Ga$_2$Al$_4$PAs$_5$ (P3m1, #156), +3.6% shear strain between [0001] and [1-100] / SCAN / calculated band gap: 1.36 eV
Ga$_5$AlP$_6$ (Cm, #8), -3% uniaxial strain along [010] / DFT-PBEsol / calculated band gap: 1.31 eV
As$_6$SSe$_4$Te$_4$, atomically thin sheet / WC / calculated band gap: 0.80 eV
HfZrN$_2$ (P-6m2, #187), -2.25% uniaxial strain along [1-100] / optB88-vdW / calculated band gap: 0.00 eV
TiRuO4 (Cmmm), +3.6% shear strain between [001] and [010] / DFT-PBEsol / calculated band gap: 0.00 eV
lead metastannate (Pm-3m, #221), on the lattice of PbTiO3 / GLLB-SC / calculated band gap: 4.49 eV [experimental value: unstrained PbSnO3 (Fd-3m): band gap = 2.8 eV (powder, UV-vis diffuse reflectance)]
NASICON-type RbSn$_2$P$_3$O$_{12}$, -0.8% uniaxial strain along [0001] / LAK / calculated band gap: 4.86 eV
W$_4$S$_3$Se$_5$ (P3m1, #156), +1% biaxial strain in the (0001) plane / HSE06@PBE / calculated band gap: 1.14 eV
GaAlPAs (Pmm2, #25), -2.4% uniaxial strain along [010] / DFT (LDA) / calculated band gap: 0.92 eV
calcite-type indium borate / GW (G0W0 from PBE) / calculated band gap: 4.89 eV [experimental value: band gap = 5.3 eV (calcite type, powder)]
Cs2AuScCl6 (P-3m1) / DFT-PBE / calculated band gap: 2.40 eV
Ru$_2$PS$_2$Br (P2$_1$, #4) / DFT-PBE / calculated band gap: 0.00 eV
cubic rubidium hexafluorosilicate, +1% uniaxial strain along [001] / DFT-HSE06 / calculated band gap: 9.10 eV
PbSiO3 (Pm-3m) / HSEsol / calculated band gap: 3.09 eV
HfGe$_2$TiO$_8$ (C2/m, #12), +2% biaxial strain in the (010) plane / DFT-r2SCAN / calculated band gap: 1.96 eV
r-BN (R3m) / PBE0@PBE / calculated band gap: 6.15 eV [experimental value: optical gap = 5.95 eV (3-layer polytype, 8 K, micro-photoluminescence)]